cadmium mercury selenide Cd5HgSe6 (P31m)
functional: HSE06 hybrid DFT
average volume per atom: 29.1 Å³/atom

TiNb2Ru3 (P4/mmm)
functional: DFT (PBEsol)
average volume per atom: 15.0 Å³/atom

Ga4AlP4Sb (Cm)
functional: HSE06 hybrid DFT
average volume per atom: 21.9 Å³/atom

UO3 (Pm-3m)
functional: MACE-MPA-0 (machine-learned potential)
average volume per atom: 18.3 Å³/atom
experiment: volume 17.82 Å³/atom (diffraction)

Zr2N2Te (P-3m1)
functional: HISS
average volume per atom: 16.5 Å³/atom

CuAg (Pmma)
functional: EAM (force field)
average volume per atom: 14.6 Å³/atom

Ga2Y6SeS11 (Cm)
functional: MACE-MPA-0 (machine-learned potential)
average volume per atom: 23.4 Å³/atom

wurtzite HgS (P6_3mc)
functional: Stillinger-Weber (force field)
average volume per atom: 25.1 Å³/atom
experiment: HgS (F-43m): volume 25.05 Å³/atom (diffraction)

V2Al3 (Cmcm)
functional: DFT (PBEsol)
average volume per atom: 14.3 Å³/atom

Cd4TeSe2S (Pm)
functional: r2SCAN meta-GGA
average volume per atom: 29.5 Å³/atom

Co3Si2 (C2/m)
functional: MACE-MPA-0 (machine-learned potential)
average volume per atom: 11.6 Å³/atom

AlIn3P3As (Amm2)
functional: PET-OMAD-S+D3(BJ) (machine-learned potential)
average volume per atom: 24.0 Å³/atom

HfZrNb2Sn2 (I4mm)
functional: DFT (PBEsol)
average volume per atom: 20.5 Å³/atom

Si4CSn2Ge (P-4m2)
functional: PET-MAD-S 1.6 (machine-learned potential)
average volume per atom: 20.7 Å³/atom

Ga2Ge2O7 (C2/m)
functional: SevenNet-0 (machine-learned potential)
average volume per atom: 11.7 Å³/atom

Y-Hf-Cu compound YHfCu4 (P4/mmm)
functional: PET-OMAD-S (machine-learned potential)
average volume per atom: 15.7 Å³/atom

Sr-Pt-Pd compound Sr4Pt2Pd (R-3m)
functional: vdW-DF-C09
average volume per atom: 26.8 Å³/atom

V-Pt-Pd compound VPt6Pd (P4/mmm)
functional: r2SCAN meta-GGA
average volume per atom: 14.9 Å³/atom

calcium magnesium phosphide CaMgP (I4/mmm)
functional: MACE-MPA-0 (machine-learned potential)
average volume per atom: 21.3 Å³/atom

yttrium copper phosphide YCu4P2 (P4_2/mnm)
functional: r2SCAN meta-GGA
average volume per atom: 14.0 Å³/atom

CdZn3S4 (R3m)
functional: DFT (PBEsol)
average volume per atom: 20.5 Å³/atom

In2Ba2AsP (Pmn2_1)
functional: SevenNet-0 (machine-learned potential)
average volume per atom: 32.5 Å³/atom

CdPbS2 (C2/m)
functional: HSE06 hybrid DFT
average volume per atom: 23.5 Å³/atom

Ti-Ni-Cu compound Ti4NiCu (P4/mmm)
functional: MACE-MPA-0 (machine-learned potential)
average volume per atom: 15.1 Å³/atom

CsRb3Br4F4 (Amm2)
functional: HSE06 hybrid DFT
average volume per atom: 28.8 Å³/atom

ZrCu2SSeTe (C2/m)
functional: r2SCAN meta-GGA
average volume per atom: 22.9 Å³/atom

indium aluminum oxide In2Al3O8 (C2/m)
functional: DFT (PBEsol)
average volume per atom: 10.6 Å³/atom

Ag-Sn-Bi compound AgSn2Bi (Cmcm)
functional: PET-OMat-S (machine-learned potential)
average volume per atom: 26.6 Å³/atom

AuCuRb2I4Br2 (Fmmm)
functional: PET-OMat-S (machine-learned potential)
average volume per atom: 39.3 Å³/atom

gold gallium telluride AuGaTe2 (Ibam)
functional: rev-vdW-DF2
average volume per atom: 28.4 Å³/atom

SnHg3Se4 (Pmn21)
functional: r2SCAN meta-GGA
average volume per atom: 31.3 Å³/atom

Ba-Rh-Ir-Sn compound BaRhIrSn2 (F222)
functional: PET-MAD-S 1.6 (machine-learned potential)
average volume per atom: 24.1 Å³/atom